Experimentally, unstrained PdSe2 (Pbca) has a volume of 21.20 Å³/atom (diffraction). At the optB86b-vdW level, PdSe2 (Pbca, No. 61) (+1% uniaxial strain along [100]) shows a volume of 20 Å³ per atom.
According to SevenNet-l3i5 (machine-learned potential), SrHgF4 (P4/nmm) (2 + 2 superlattice) has a volume of 16 Å³ per atom.
At the DFT (PBEsol) level, LiLa2AuO2Se2 (P-4m2, No. 115) (+1.6% biaxial strain in the (001) plane) shows a volume of 19 Å³ per atom.
At the r2SCAN meta-GGA level, Li2ZnBr2Cl2 (Cmm2, No. 35) shows a volume of 25 Å³ per atom.